Calculated properties

Within HSEsol, Cs2AgInBr6 (space group I-42m) is found to have a net moment of 0.00 μB per atom.

HfH3(BH4) (space group Pccm) was studied in PBE, where its energy of formation equals -0.14 eV per atom.

TlRuO3 (space group P-31m) was studied in r²SCAN, where its computed least direct gap equals 1.16 eV.

EuTh2MgP4 (space group R-3m) was studied in r²SCAN, where its volume equals 24.5 Å³ per atom.

Within PBEsol, Pb8Te7I2 (space group Cm) is found to have a computed band gap of 0.82 eV.

Within r²SCAN, Cu2VO3(PO4) (space group Cm) is found to have a volume of 12.0 Å³ per atom.

Within PBE, Sc2ZnGa (space group Fm-3m) is found to have a volume of 18.8 Å³ per atom.

CsHg2Cl3 (space group P4/mmm) was studied in HSE06, where its computed band gap equals 2.15 eV.

LiCuO (space group P4/mmm) was studied in HSE06, where its computed least direct gap equals 1.46 eV.

Within r²SCAN, Mg6CdPb3 (space group P-3m1) is found to have a net moment of 0.00 μB per atom.

α-YSF (space group P4/nmm) was studied in HSE06, where its net moment equals 0.00 μB per atom.

PtOF2 (space group C2/m) was studied in r2SCAN+D4 (remark: the magnetic order is undecided), where its net moment equals 0.00 μB per atom.

Within DD-r2SCANH with spin-orbit coupling, Cd4Ga3Al5S16 (space group I-4) is found to have a computed band gap of 4.51 eV.

half-Heusler GdPdBi was studied in r2SCAN+rVV10, where its density equals 10.46 g/cm³, its energy above competing phases equals -128 meV/atom and its cohesive energy equals 4.78 eV/atom.

CdAu2I4 (space group I41/a) was studied in PBE, where its volume equals 98.4 Å³ per atom.

La2CoCu3Si4 (space group P42/nnm) was studied in r²SCAN, where its net moment equals 0.00 μB per atom.

Within r²SCAN, Ca2ZnF6 (space group Ccce) is found to have a volume of 12.8 Å³ per atom.

As measured, Sr2CaTeO6 (P21/c) has a band gap of 3.75 eV (monoclinic double perovskite, ceramic, UV-vis diffuse reflectance). Within HSE06, Sr2CaTeO6 (space group P21/c) is found to have a computed band gap of 5.39 eV.

Within r²SCAN, WMo2B2 (space group Cmmm) is found to have a shear modulus of 192.5 GPa and a Young's modulus of 482 GPa.

Within r²SCAN, Li3Fe5O8 (space group P1) is found to have a largest atomic moment of 3.55 μB, a magnetisation of 0.20 T and a lead of parallel spins over the best other order of -194 meV per magnetic atom.

Experimentally, CrCl2 (Pnnm) has a volume of 22.88 Å³/atom (diffraction). CrCl2 (space group Immm) was studied in r2SCAN+U+rVV10, where its volume equals 24.3 Å³ per atom.

ThRu2P2 (space group Pnma) was studied in HSE06, where its computed least direct gap equals 0.67 eV.

Measurements on Ta2C (P-3m1) find a density of 15.1 g/cm³ (298 K). Measurements on Ta2C (hexagonal) find a cohesive energy of 8.58 eV per atom (atomization energy from thermochemical data at 298 K). Within r2SCAN+rVV10, α-Ta2C is found to have a density of 15.09 g/cm³, an energy above competing phases of -106 meV/atom, a cohesive energy of 8.84 eV/atom and a states at Fermi level of 0.21 per eV per atom.

ReOCl3 (space group C2/m) was studied in r2SCAN+rVV10, where its bulk modulus equals 35 GPa.

Ta2NiTe3 (space group C2/m) was studied in r2SCAN+rVV10, where its lowest plasma frequency of any direction equals 0.94 eV, its highest plasma frequency of any direction equals 2.44 eV, its root-mean-square Fermi velocity equals 2.29 10⁵ m/s, its resistivity times mean free path equals 41.2 10⁻¹⁶ Ω m², its resistivity times mean free path, along the best axis equals 20.7 10⁻¹⁶ Ω m² and its resistivity times mean free path, along the worst axis equals 123.6 10⁻¹⁶ Ω m².

GdSbTe (space group P4/nmm) was studied in r2SCAN+rVV10, where its largest atomic moment equals 7.07 μB, its magnetisation equals 0.00 T, its size of the spin polarisation at Fermi level equals 0.0 % and its lead of parallel spins over the best other order equals -6 meV per magnetic atom.

Experiment gives Ag3PS4 (Pmn21) an optical gap of 2.43 eV (at room temperature, by diffuse reflectance). Ag3PS4 (space group R3) was studied in r2SCANh, where its computed least direct gap equals 2.65 eV, its density equals 4.67 g/cm³ and its energy above competing phases equals 65 meV/atom.

Rb2TaSbO6 (space group C2/m) (temperature: 1200) was studied in PET-MAD, by heating in classical dynamics, where its temperature of its mean structure's first change of symmetry in dynamics under a universal potential equals 112 K.

Within r²SCAN, Mo3Ni3Ge2P (space group P-62m) is found to have a net moment of 0.00 μB per atom.

Within r2SCAN+rVV10, HfTaSe (space group P4/nmm) is found to have an energy of formation of -0.87 eV per atom.

Within r²SCAN, SrHgPb (space group P63mc) is found to have a computed band gap of 0.00 eV.

Within r2SCAN+rVV10, Rb2NaScCl6 (space group Fm-3m) is found to have a density of 2.77 g/cm³, an energy above competing phases of -11 meV/atom and a cohesive energy of 3.91 eV/atom.